| Formula | Space group | Case | Functional | Result | experiment |
|---|---|---|---|---|---|
| barite (BaSO₄) | - | - | optB88-vdW | calculated minimum vertical gap between the valence and conduction bands 6.25 eV | - |
| Ba₂YCu₄O₈ | Cmmm | - | rVV10 | polycrystalline shear modulus G 40.7 GPa; orientation-averaged Young's modulus 109 GPa; Poisson coefficient ν in the isotropic approximation 0.336; elastic stiffness c11 238 GPa; elastic stiffness c12 76.7 GPa; elastic stiffness c13 107 GPa | - |
| magnesite (MgCO₃) | R3̄c | - | DFT-HSE06 | volume 9.3 Å^3/atom | volume = 9.32 Å³/atom (diffraction) |
| CuAs₂O₄ | P4₂/mbc | - | AM05 | volume 16.2 Å^3/atom | volume = 14.69 Å³/atom (diffraction) |
| NaCl-type SrO | - | at the r2SCAN+rVV10 geometry | DFT-r2SCAN | electronic dielectric constant 3.52 | electronic permittivity = 3.31 (square of refractive index) |
| Ba2InSbSe5 | Cmc21 | - | revPBE+D3 | unit-cell edge length a 4.277 angstrom; b 18.838 angstrom; cell parameter along the c axis 13.032 angstrom | a = 4.305, b = 18.968, c = 13.034 Å (153 K, diffraction, on the paper's own axes) |
| Ti2AlN | P63/mmc | - | DFT-r2SCAN | cell parameter along the c axis 13.618 angstrom | a = 2.989, c = 13.614 Å (powder) |
| hausmannite (Mn₃O₄) | - | - | PBE+U | spin magnetic moment of Mn 4.07 Bohr magnetons | ordered moment = 3.78 μB (hausmannite, for Mn, 29 K, tetrahedral A site) |